Simulation summary

tetragonal zircon bismuth vanadium tetraoxide [No. 141] ((001)-plane biaxial strain: +1.2%) was studied in r²SCAN, where its mean atomic volume equals 15 Å³/atom. In experiments on unstrained BiVO4 (I41/amd), the volume is 14.63 Å³/atom (diffraction).
Within HSE, Ti3SbO2 [No. 164] is found to have a mean atomic volume of 13 Å³/atom.
Sc2FeCo3 [R-3m] (+1.6% biaxial strain in the (0001) plane) was studied in MACE-MPA-0 (machine-learned potential), where its mean atomic volume equals 14 Å³/atom.
Within SCAN+rVV10, β-cristobalite silicon(IV) oxide [No. 122] ((100)-plane biaxial strain: -1.2%) is found to have a mean atomic volume of 14 Å³/atom. As measured, unstrained SiO2 (P3121) has a volume of 12.58 Å³/atom (diffraction).
Within GGA-PBEsol, SnHgS2 [No. 164] is found to have a mean atomic volume of 25 Å³/atom.
Within r²SCAN, InGaAl2Sb4 [P222] is found to have a mean atomic volume of 25 Å³/atom.
Within GGA-PBEsol, Ca4Se3 [No. 166] ((11-20)-plane biaxial strain: +0.5%) is found to have a mean atomic volume of 28 Å³/atom.
Within r²SCAN, Mg2SiS4 [P-3m1] (-2% uniaxial strain along [11-20]) is found to have a mean atomic volume of 20 Å³/atom.
Within rVV10, C6H4ClNO2 [P1] (at 2 GPa) is found to have a mean atomic volume of 10 Å³/atom. When C6H4ClNO2 (P1) at ambient pressure is measured, the volume is 11.08 Å³/atom (90 K, diffraction).
Al2SeS [No. 11] was studied in PET-OMAD-S+D3(BJ) (machine-learned potential), where its mean atomic volume equals 22 Å³/atom.
Cs2Te3 [No. 36] (-1% axial strain in the [100] direction) was studied in r²SCAN, where its mean atomic volume equals 47 Å³/atom.
Within r²SCAN, Nb3SnC [No. 63] is found to have a mean atomic volume of 16 Å³/atom.
UMn2Ge2 [No. 139] was studied in HISS (remark: doubtful), where its mean atomic volume equals 20 Å³/atom. In the lab, it shows a volume of 17.12 Å³/atom (diffraction).
Within GGA-PBEsol, Cu2SnSiF12 [P-1] is found to have a mean atomic volume of 12 Å³/atom.
Au2Ag2Ga [No. 127] (-2% axial strain in the [110] direction) was studied in r²SCAN, where its mean atomic volume equals 19 Å³/atom.
Zr3TiS8 [R-3m] (at 1 GPa) was studied in r2SCAN+D3(BJ), where its mean atomic volume equals 22 Å³/atom.
Within r2SCAN-L, InB3N4 [Cm] is found to have a mean atomic volume of 10 Å³/atom.
VHfS4 [No. 82] (AFM, alternating (001) planes) was studied in GGA-PBEsol, where its mean atomic volume equals 24 Å³/atom.
Ti2TaMoC3 [No. 2] ((010)-plane biaxial strain: +1%) was studied in PET-MAD-S 1.6 (machine-learned potential), where its mean atomic volume equals 12 Å³/atom.
Within r²SCAN, Zn5In2S8 [I-4m2] is found to have a mean atomic volume of 22 Å³/atom.
Within r²SCAN, LaAu2Li2 [No. 139] ((001)-plane biaxial strain: +1.6%) is found to have a mean atomic volume of 22 Å³/atom.
Within DFT-LDA, AlN [Fm-3m] is found to have a mean atomic volume of 8 Å³/atom. As measured, AlN (P63mc) has a volume of 10.43 Å³/atom (diffraction).
Within r²SCAN, Ga3Al4P6As [No. 160] ((0001)-plane biaxial strain: +3.6%) is found to have a mean atomic volume of 22 Å³/atom.
Within DFT-LDA, η-AuSn4 [No. 68] is found to have a mean atomic volume of 24 Å³/atom. When AuSn4 (Aea2) is measured, the volume is 24.84 Å³/atom (diffraction).
Within r²SCAN, Au4B [No. 166] is found to have a mean atomic volume of 16 Å³/atom.
YPdAu4 [No. 216] was studied in DFT-LDA, where its mean atomic volume equals 18 Å³/atom.
In7NAs6 [No. 160] ((0001)-plane biaxial strain: -0.8%) was studied in r²SCAN, where its mean atomic volume equals 26 Å³/atom.
C16H11BrO [P1] was studied in rVV10, where its mean atomic volume equals 10 Å³/atom.
Sc2Fe17 [R-3m] was studied in MACE-MPA-0 (machine-learned potential), where its mean atomic volume equals 13 Å³/atom.
Within GGA-PBEsol, Ga4BN4As [No. 160] (1 GPa) is found to have a mean atomic volume of 12 Å³/atom.
Tl4WO5 [No. 79] was studied in SevenNet-l3i5 (machine-learned potential) (remark: doubtful), where its mean atomic volume equals 19 Å³/atom.
Within rVV10, C2I4O2Pt2 [No. 15] (4 GPa) is found to have a mean atomic volume of 24 Å³/atom.